How well do first-principles methods describe Nb2AlC MAX phase (P63/mmc)?

Resistivity at 300 K. Calculations give 16.17 μΩ cm with r2SCAN, 16.22 μΩ cm with phonons alone in r2SCAN, at 300 K and 16.26 μΩ cm with PBEsol. Experiment gives 29 μΩ cm (300 K) and 39 μΩ cm (211 MAX phase, 300 K).

Superconducting temperature. Calculations give 0.15 K with r2SCAN, by McMillan's formula, 0.2 K with anisotropic Eliashberg theory in r2SCAN, 0.14 K with r2SCAN, 0.16 K with r2SCAN, by Allen and Dynes formula and 0.1 K with isotropic Eliashberg theory in r2SCAN. Measurements give 0.44 K (roughly).

Thermal expansion at 300 K. Calculations give 6.4 10⁻⁶/K with r2SCAN. In the lab it is 8.7 10⁻⁶/K (211 MAX phase, polycrystal, dilatometry).